DFT results

Task: estimate the DFT-r2SCAN result for NaSrLaZn3O6 in P212121.
Answer: modulus of rigidity (G) 48 GPa and modulus of elasticity 122 GPa

Q: What does DFT-r2SCAN give for Cs2In3 in I4/mmm, no. 139?
A: The average volume per atom is 40.7 Å3/atom.
Experiment gives Cs2In3 (I-4m2) a volume of 39.42 Å³/atom (diffraction).

Task: estimate the DFT-r2SCAN result for N3TiY2 in P63/mmc, no. 194.
Answer: theoretical density 5.80 g/cm³, formation energy with respect to competing phases 232 meV/atom, atomization energy per atom 6.27 eV/atom and density of states at the Fermi level 0.25 per eV per atom

Q: What does DFT-r2SCAN give for As4K4Mg3Zn in P-42m, no. 111?
A: The average volume per atom is 25.9 Å3/atom.